First-principles data

1. Sr₃LiSbO₆ (R-3c, #167): GW (G0W0 from r2SCAN) theoretical direct gap Eg^dir 6.21 eV, Z factor at the valence band edge 0.78, Z factor at the conduction band edge 0.85, theoretical fundamental gap including spin–orbit effects 5.86 eV, theoretical smallest direct gap including spin–orbit coupling (SOC) 6.21 eV
2. TlBaMoF6 (P-31c): HSE theoretical direct gap Eg^dir 3.09 eV
3. Li3Nb6O11 (P-3m1): HSE theoretical direct gap Eg^dir 0.20 eV
4. cesium potassium indium chloride CsKInCl₃ (C2/m, #12): r2SCAN+rVV10 theoretical direct gap Eg^dir 1.88 eV
5. iron selenide Fe₃Se₄ (I4₁, #80): HSE theoretical direct gap Eg^dir 1.28 eV
6. barium thorium beryllium arsenide Ba₂ThBe₂As₄ (C2/m, #12): r2SCAN+rVV10 theoretical direct gap Eg^dir 0.73 eV, theoretical fundamental gap including spin–orbit effects 0.43 eV
7. barium indium oxide Ba₂In₂O₅ (Pmm2, #25): HSE theoretical direct gap Eg^dir 2.86 eV, theoretical fundamental gap including spin–orbit effects 1.66 eV [observed: Ba2In2O5 (Ima2): optical gap = 2.94 eV (at an unstated temperature, by diffuse reflectance spectroscopy, on a polycrystal)]
8. Sr2YNi2GaO7 (Ima2): HSE theoretical direct gap Eg^dir 3.11 eV